Computed values

PBEsol predicts that monoclinic Cd₃SSe₂ (Cm, No. 8) (-1.5% [001] uniaxial strain, lateral dimensions fixed) has a calculated minimum direct band gap of 0.677 eV.

PBE+D3(BJ) gives rock-salt bismuth monoselenide a mean atomic volume of 28 A^3/atom. As measured, BiSe (Fm-3m) has a volume of 26.87 Å³/atom (diffraction).